First-principles data

With GGA-PBEsol, we obtain for hexagonal MoAs (space group P-6m2) a cell volume per atom of 15.8 Å³ per atom.

With BEEF-vdW, we obtain for rhombohedral Ti3Te5Se (space group R3) a cell volume per atom of 28.0 Å³ per atom.

Calculations on In2GaAlP3Sb (space group Cm) (+2% biaxial strain in the (001) plane) with PET-OMAD-S (machine-learned potential) yield a cell volume per atom of 25.1 Å³ per atom.

With GGA-PBEsol, we obtain for tetragonal Au4Mg3Ca (space group P4/mmm) a cell volume per atom of 18.8 Å³ per atom.

With HSE06 hybrid DFT, we obtain for monoclinic InPdSr (space group C2/m) a cell volume per atom of 26.0 Å³ per atom.

With PET-MAD-S 1.6 (machine-learned potential), we obtain for rhombohedral Ge4SSeTe2 (space group R3m) (at 3 GPa) a cell volume per atom of 23.2 Å³ per atom.

Calculations on cubic K2CsSb (space group Fm-3m) (-1% biaxial strain in the (001) plane) with PET-OMat-S+D3(BJ) (machine-learned potential) yield a cell volume per atom of 38.9 Å³ per atom.

With r2SCAN meta-GGA, we obtain for tetragonal AlInAu2Se4 (space group I-4) a cell volume per atom of 25.9 Å³ per atom.

Calculations on monoclinic Al2AgS3I (space group Cm) with r2SCAN meta-GGA yield a cell volume per atom of 24.6 Å³ per atom.

Experiment gives unstrained AlN (P63mc) a volume of 10.43 Å³/atom (diffraction). With revTPSS, we obtain for wurtzite AlN (space group P6_3mc) (-1% uniaxial strain along [0001]) a cell volume per atom of 10.4 Å³ per atom.

With r2SCAN meta-GGA, we obtain for Sc2O (space group P63mc) a cell volume per atom of 15.6 Å³ per atom.

With r2SCAN+D3(BJ)-ATM, we obtain for monoclinic Cu2Ba2STeSe (space group Cm) (-1% biaxial strain in the (001) plane) a cell volume per atom of 25.4 Å³ per atom.

Calculations on orthorhombic Nb2AsP (space group Pmc2_1) with r2SCAN meta-GGA yield a cell volume per atom of 17.3 Å³ per atom.

With HSE06 hybrid DFT, we obtain for tetragonal Ir2LaP2 (space group I4/mmm) (at 6 GPa) a cell volume per atom of 17.1 Å³ per atom.

Calculations on MgAlSiN3 (space group P21) with MS-B86bl yield a cell volume per atom of 10.7 Å³ per atom.

Calculations on tetragonal Cd2SeO (space group P-4m2) with LAK yield a cell volume per atom of 22.9 Å³ per atom.

Calculations on hexagonal PdYP (space group P6_3/mmc) (+1% biaxial strain in the (0001) plane) with GGA-PBEsol yield a cell volume per atom of 18.4 Å³ per atom.

Calculations on cubic InIr7 (space group Fm-3m) with TM yield a cell volume per atom of 14.6 Å³ per atom.

With TPSS, we obtain for LaTi2Al4 (space group I4/mmm) a cell volume per atom of 18.8 Å³ per atom.

Calculations on ScAlBi2O6 (space group Cm) with r2SCAN+D3(BJ) yield a cell volume per atom of 13.0 Å³ per atom.

Measurements on HgF2 (Fm-3m) find a volume of 14.17 Å³/atom (diffraction). Calculations on HgF2 (space group Fm-3m) with GGA-PBEsol yield a cell volume per atom of 14.2 Å³ per atom.

With r2SCAN meta-GGA, we obtain for Rb2Cu2OSe (space group Amm2) a cell volume per atom of 28.5 Å³ per atom.

With r2SCAN+rVV10, we obtain for rhombohedral LuKTe2 (space group R-3m) a cell volume per atom of 33.7 Å³ per atom.

Calculations on La6Sb2BiAs3 (space group C2) with HSE06 hybrid DFT yield a cell volume per atom of 32.4 Å³ per atom.

Calculations on monoclinic HgCd3STe3 (space group Pm) with HSE06 hybrid DFT yield a cell volume per atom of 32.7 Å³ per atom.

With PET-OMat-S (machine-learned potential), we obtain for trigonal SnGe2Si5 (space group P3m1) a cell volume per atom of 22.8 Å³ per atom.

Experimentally, Pb2K2O3 (I213) has a volume of 21.31 Å³/atom (diffraction). Calculations on cubic Pb2K2O3 (space group I2_13) with MACE-MPA-0 (machine-learned potential) yield a cell volume per atom of 23.0 Å³ per atom.

In the lab, CdGeP2 (I-42d) shows a volume of 22.15 Å³/atom (diffraction). Calculations on chalcopyrite CdGeP2 with SCAN yield a cell volume per atom of 22.4 Å³ per atom.

With r2SCAN meta-GGA, we obtain for ScAuF6 (space group R-3) a cell volume per atom of 14.3 Å³ per atom.

Calculations on trigonal TlBaO6I (space group P312) with SevenNet-0 (machine-learned potential) yield a cell volume per atom of 17.2 Å³ per atom.

With mBEEF, we obtain for CaCu4Cd (space group F-43m) a cell volume per atom of 15.7 Å³ per atom.

Calculations on ScNbO4 (space group I41/a) with SevenNet-l3i5 (machine-learned potential) yield a cell volume per atom of 11.4 Å³ per atom.